First-principles data

formula  space group  system  method  remark  result  experimental value
tetragonal ZrGeTiSiSe8  I-4m2, No. 119  at 10 GPa  GGA-PBEsol  doubtful  density of states within about 0.4 eV of the Fermi energy 0.477 states/eV per atom  -
GeZr2O6  C222  -  r²SCAN  doubtful: it includes the strain energy of another functional's geometry  formation energy -2.86 eV atom⁻¹  -
orthorhombic Ta2NbP3  Ima2, No. 46  -  WC  -  theoretical electronic band gap 0.00 eV  -
rhombohedral K4BiNbCl12  R-3m, No. 166  -  GGA-PBEsol  doubtful  electron band mass 2.77 mₑ  -
monoclinic Cs3GaO3  C2/m, No. 12  -  GGA-PBEsol  -  formation energy -1.62 eV atom⁻¹  -
monoclinic Bi2TaSbO8  Cm, No. 8  +1.5% biaxial strain in the (010) plane  SevenNet-0 (machine-learned potential)  -  volume per atom 14.5 Å³/atom  -
tetragonal WGeSi  I4mm, No. 107  +1% biaxial strain in the (001) plane  GGA-PBE  -  ε⊥ (normal to the (001) plane) -0.406 %  -
tetragonal Hf2SnSiO8  I-4m2, No. 119  -3% biaxial strain in the (001) plane  GGA-PBE  -  theoretical electronic band gap 3.38 eV  -
IrAuRuAl  Pmmm  at 9 GPa  DFT-LDA  -  density of states within about 0.2 eV of the Fermi energy 0.758 states/eV per atom; mean Fermi speed 4.178 10⁵ m/s  -
trigonal Cr3Hf3C4  P-3m1, No. 164  at 5 GPa  GGA-PBEsol  -  theoretical electronic band gap 0.00 eV  -
cubic zinc telluride  -  -  MS2  -  volume per atom 27.9 Å³/atom  volume 28.08 Å³/atom (diffraction)
InGaS3  C2/m  +1% biaxial strain in the (001) plane, other dimensions held  rev-vdW-DF2  -  electron band mass 0.11 mₑ  -
hexagonal HfRhSi  P-62m, No. 189  on the lattice of HfRhGe  r²SCAN  -  mean NN distance 2.602 angstrom; mean distance between the silicon site and the 9 closest atoms 2.667 angstrom  -
tetragonal InCuH2O2  P-4m2, No. 115  on the lattice of NaCuH2O2  DFT-LDA  -  density of states within about 0.2 eV of the Fermi energy 0.122 states/eV per atom  -
monoclinic MgPb3ZnTe5  Cm, No. 8  -  SevenNet-l3i5 (machine-learned potential)  -  volume per atom 33.7 Å³/atom  -
trigonal YbAl2Sb2  P-3m1, No. 164  -  PET-OMat-S (machine-learned potential)  -  elastic stiffness coefficient c11 65.98 GPa; elastic stiffness coefficient c12 74.91 GPa; elastic stiffness coefficient c13 32.86 GPa; elastic stiffness coefficient c33 72.12 GPa; elastic stiffness coefficient c44 32.52 GPa  -
trigonal PbSi3C2Ge2  P3m1, No. 156  at 4 GPa  rev-vdW-DF2  -  volume per atom 15.9 Å³/atom  -
CoPt6Si  P4/mmm  -  DFT-LDA  -  volume per atom 14.1 Å³/atom  -
Co4InAlB4  Cmmm  -  AM05  doubtful: it includes the strain energy of another functional's geometry  formation energy -0.25 eV atom⁻¹  -
tetragonal KInClBr  P4mm, No. 99  +1% biaxial strain in the (100) plane  GGA-PBEsol  -  ΔE vs. the undeformed cell 0.523 meV/atom; average in-plane stress (tensile positive) 0.488 GPa  -
NaInS2  Pna21  -  GGA-PBEsol  -  volume per atom 26.7 Å³/atom  NaInS2 (R-3m): volume 20.76 Å³/atom (diffraction)
trigonal CrNbMo2C2  P3m1, No. 156  -  GGA-PBEsol  -  formation energy -0.21 eV atom⁻¹  -
rhombohedral Zn6S4TeSe  R3, No. 146  -  GGA-PBEsol  -  orientationally averaged effective hole mass (harmonic average) 0.346 mₑ  -
wurtzite aluminum nitride  P63mc, No. 186  +2.4% biaxial strain in the (11-20) plane, other dimensions held  GGA-PBEsol  without LO-TO splitting  highest-frequency Γ mode without LO–TO splitting 677 cm^-1  AlN (F-43m): highest zone-centre phonon 646 cm⁻¹ (film, infrared spectroscopic ellipsometry)